## Li2ScAsS4 [C2/m]
HSE06 results
calculated band gap: 2.3 eV

## Ruddlesden-Popper Ba3Zr2S7 [I4/mmm]
r2SCAN results
volume: 27 Å³/atom
lab value: volume 26.55 Å³/atom (295 K, diffraction)